DFT results

LiH [Fm-3m] was studied in AM05, where its lattice parameter along the a axis equals 4.005 angstrom. Experimentally, it has a = 4.08 Å (NaCl type, 298 K).
BaGa4Se7 [Pc] was studied in r²SCAN+D3, where its lattice parameter along the a axis equals 7.647 angstrom, its unit cell dimension b equals 6.525 angstrom, its c-axis length equals 14.720 angstrom and its lattice parameter β equals 121.07 degrees. In experiments on it, a = 7.625, b = 6.511, c = 14.702 Å (X-ray diffraction, on the paper's own axes).
Within PBE+D3, Ba3Tb2P4S16 [Pbcn] is found to have a lattice parameter along the a axis of 18.969 angstrom, a unit cell dimension b of 10.204 angstrom and a c-axis length of 12.553 angstrom. As measured, it has a = 19.113, b = 10.261, c = 12.616 Å (293 K, diffraction, on the paper's own axes).
Within RPBE, EuCdGeSe4 [Ama2] is found to have a lattice parameter along the a axis of 11.104 angstrom, a unit cell dimension b of 10.990 angstrom and a c-axis length of 6.843 angstrom. In the lab, it shows a = 10.752, b = 10.627, c = 6.674 Å (293 K, X-ray diffraction, on the paper's own axes).